formula, space group, system, method, remark, result, lab value
Pb2CGe, R3m, -, PET-MAD-S 1.6 (machine-learned potential), -, formation energy from the elements 0.97 eV per atom, -
orthorhombic ordered Ta0.5Nb0.5N, "Pmma, no. 51", -, LAK, -, DOS within ~0.4 eV of E_F 0.147 states/eV per atom, -
orthorhombic Co3Pd, "Imm2, no. 44", -, DFT-LDA, doubtful: it includes the strain energy of another functional's geometry, formation energy from the elements 0.10 eV per atom, -
CdMgZn2Se2S2, P3m1, 2 + 2 superlattice, revPBE, -, formation energy from the elements -0.84 eV per atom, -
tetragonal Al2GaSb4Ti, "P-4m2, no. 115", -, DFT (PBE), -, unit cell dimension a 4.392 angstrom; c-axis length 12.71 angstrom; ρ 4.458 g/cc; nearest-neighbor distance averaged over all atoms 2.704 angstrom; mean nearest-neighbour (NN) distance of antimony for a coordination number of 4 2.711 angstrom, -
orthorhombic B6Fe4NiPt, "Amm2, no. 38", 1:1 superlattice, MACE-MPA-0 (machine-learned potential), doubtful: it relaxed to a cell whose proportions differ from the given one's by over 8%, modulus of rigidity (Hill average) 95.81 GPa; Young's modulus (Voigt–Reuss–Hill average) 254.3 GPa; maximum zone-centre vibrational frequency of the computational cell 724.5 cm-1, -
orthorhombic AlTiW4, "Cmmm, no. 65", 1:1 superlattice, PET-OMat-S (machine-learned potential), -, bulk modulus B_0 216 GPa, -
Hf3ZrSiCN2, Pm, 1 + 1 superlattice, DFT (PBEsol), -, DOS within ~0.4 eV of E_F 0.305 states/eV per atom, -
orthorhombic BrClCsISn, "Pmmm, no. 47", 1:1 superlattice, DFT (PBEsol), doubtful: the gap is so narrow that the bands may be inverted, conduction-band effective mass 0.06 m0, -
CSSiSn, -, "isolated sheet, parallel bilayer, Sn-on-Sn stacking", HSE03, doubtful, electron affinity χ 3.43 eV, -
tetragonal Co2FeMnNi2Pt2, "P4/mmm, no. 123", 2:2 superlattice, PET-OMat-S (machine-learned potential), -, formation energy from the elements -0.12 eV per atom, -
rhombohedral ordered Hg0.5Zn0.5Te0.25S0.25Se0.5, "R3m, no. 160", 2:2 superlattice, DFT (PBEsol), -, formation energy from the elements -0.35 eV per atom, -
tin disulfide (SnS2), -, isolated sheet, rVV10, -, ionization energy 6.85 eV, -
orthorhombic ordered InI0.5Br0.5, "Amm2, no. 38", 1:1 superlattice, DFT (PBEsol), -, mean nearest-neighbour (NN) distance of bromine for a coordination number of 5 3.266 angstrom, -
BP, -, "sheet, two layers, turned 180°, B over a hollow", DFT-LDA, -, electron affinity χ 4.53 eV, -
trigonal ordered SnS1.5Se0.5, "P3m1, no. 156", -, optB88-vdW, -, calculated band gap E_g 0.60 eV, -
monoclinic ordered Sn0.25Ge0.75S0.5Te0.25Se0.25, "Pm, no. 6", 2:2 superlattice, DFT-LDA, doubtful: the gap is so narrow that the bands may be inverted, conduction-band effective mass 0.18 m0, -
rhombohedral ordered NaTa0.5Nb0.5O3, "R3, no. 146", -, SevenNet-0 (machine-learned potential), -, bulk modulus B_0 111 GPa, -
monoclinic ordered Cd0.75Zn0.25Te0.25S0.25Se0.5, "Pm, no. 6", 2:2 superlattice, DFT (PBE), "doubtful: the cells may differ in a second way, such as a distortion that only some of them made, so their differences needn't come from the stated change", hole conductivity effective mass (directional harmonic mean) 0.239 m0, -
gallium antimonide (GaSb), -, -, r2SCAN meta-GGA, -, empirical Vickers hardness estimate 5.255 GPa; polycrystalline longitudinal elastic wave velocity v_l 4.257 km s⁻¹; transverse sound velocity v_t of the polycrystalline aggregate 2.511 km s⁻¹; θ_D from elastic constants 270.2 K, "Knoop hardness = 4.41 GPa, longitudinal speed of sound = 4.3 km/s, transverse speed of sound = 2.52 km/s, Debye temperature = 265 K (bulk value)"
rhombohedral AlCGaO, "R3m, no. 160", 4:4 superlattice, DFT (PBEsol), -, volume 11.9 Å³ per atom, -
Sr2N, R-3m, -, r2SCAN meta-GGA, -, DOS within ~0.4 eV of E_F 0.298 states/eV per atom, -
HfNbCN, P3m1, -, PET-OMAD-S (machine-learned potential), -, modulus of rigidity (Hill average) 147.7 GPa; Young's modulus (Voigt–Reuss–Hill average) 373.5 GPa; C11 488.1 GPa; C12 174.0 GPa; C13 129.9 GPa; C33 534.3 GPa, -
cubic magnesium silicide (Mg2Si), "Fm-3m, no. 225", -, MS2, -, volume 21.0 Å³ per atom, volume = 21.34 Å³/atom (diffraction)